DFT results

Within revPBE+D3, wurtzite InN in P6$_3$mc, #186 is found to have a polycrystalline shear modulus G of 50.8 GPa, an E$_{iso}$ of 135 GPa, a polycrystalline Poisson's ratio ν of 0.324, an elastic stiffness constant C$_{11}$ of 202 GPa, an elastic stiffness constant C$_{12}$ of 100 GPa and an elastic stiffness constant C$_{13}$ of 82.9 GPa. In experiments on it, the C12 is 104 GPa (wurtzite, 300 K). In experiments on InN (P63mc), the C11 is 225 GPa (film, grazing-incidence inelastic x-ray scattering) and the C13 is 108 GPa (film, grazing-incidence inelastic x-ray scattering). Within r²SCAN+D3, alpha-MoSi$_2$ in I4/mmm, #139 is found to have a polycrystalline shear modulus G of 204 GPa, an E$_{iso}$ of 472 GPa, a polycrystalline Poisson's ratio ν of 0.156, an elastic stiffness constant C$_{11}$ of 434 GPa, an elastic stiffness constant C$_{12}$ of 121 GPa and an elastic stiffness constant C$_{13}$ of 97.3 GPa. In experiments on it, the shear modulus is 162.9 GPa (tetragonal, 298 K, about 95% dense, 5.966 g/cc), the Young's modulus is 421 GPa (ceramic), the Poisson's ratio is 0.17 (ceramic), the C11 is 410 GPa (C11b, single crystal, 0 K values), the C12 is 104.2 GPa and the C13 is 83.8 GPa. Within HSE06, mullite-type PbAlO(BO$_3$) is found to have a polycrystalline shear modulus G of 52.2 GPa, an E$_{iso}$ of 130 GPa, a polycrystalline Poisson's ratio ν of 0.240, an elastic stiffness constant C$_{11}$ of 83.7 GPa, an elastic stiffness constant C$_{12}$ of 36.0 GPa and an elastic stiffness constant C$_{13}$ of 77.7 GPa. α-Ti$_3$AlC$_2$ was studied in revTPSS, where its polycrystalline shear modulus G equals 136 GPa, its E$_{iso}$ equals 320 GPa, its polycrystalline Poisson's ratio ν equals 0.180, its elastic stiffness constant C$_{11}$ equals 372 GPa, its elastic stiffness constant C$_{12}$ equals 78.6 GPa and its elastic stiffness constant C$_{13}$ equals 73.8 GPa. Measurements on it find a shear modulus of 124 GPa (295 K, pulse-echo ultrasound), a Young's modulus of 297 GPa and a Poisson's ratio of 0.2 (295 K, pulse-echo ultrasound).